Computed values

[HSE06 hybrid DFT] MgRh5 (R32): density of states within about 0.2 eV of the Fermi level = 0.916 states/eV per atom
[SCAN] Al3NP2 (P3m1) (remark: doubtful: it includes the strain energy of another functional's geometry): formation energy = -0.73 eV per atom
[SOGGA11-X] RbHO (Cmc2_1): theoretical band gap = 7.11 eV
[r2SCAN meta-GGA] ZnCd2Al2Se6 (P1): lowest optical phonon at the zone centre (negative if imaginary) = 44.50 cm⁻¹, mean electronic relative permittivity = 5.679, long-wavelength refractive index (mean over directions) = 2.383
[r2SCAN meta-GGA] VRhGe (F-43m) (remark: without LO-TO splitting): highest zone-center phonon frequency = 257 cm⁻¹
[rigid-ion Morse (force field)] barium zincate (BaZnO2) (Cmcm), -0.5% biaxial strain in the (001) plane: volume = 15.4 Å³ per atom [experiment: unstrained BaZnO2 (P3121): volume = 17.00 Å³/atom (diffraction)]
[HSE06 hybrid DFT] ScTeSe (P1): volume = 24.2 Å³ per atom
[WC] K2Al2Se3S (P1): mean electron effective mass = 0.31 electron masses
[HSE06 hybrid DFT] powellite (calcium molybdate): lattice constant a = 5.240 Å, lattice constant c = 11.46 Å, density = 4.222 g/cm³, mean distance to the nearest neighbour = 1.879 Å, shortest distance from Mo to its first shell of neighbours = 1.762 Å, longest distance from Mo to its first shell of neighbours = 1.762 Å [experiment: a = 5.226, c = 11.43 Å (scheelite, 298 K, X-ray diffraction), density = 4.256 g/cm³ (powellite (scheelite type), 298 K, X-ray density, X-ray diffraction)]
[r2SCAN meta-GGA] Li2Mg2InGaO6 (C2): volume = 9.5 Å³ per atom
[DFT (PBEsol)] BaSrGa2Sn2 (P4mm): density of states within about 0.2 eV of the Fermi level = 0.674 states/eV per atom, elastic constant C11 = 28.37 GPa, elastic constant C12 = 34.22 GPa, elastic constant C13 = 28.20 GPa, elastic constant C33 = 52.56 GPa, elastic constant C44 = 11.30 GPa
[HSE06+D3(BJ)] Mo4S7Se (Cm) (remark: doubtful): mean electron effective mass = 0.50 electron masses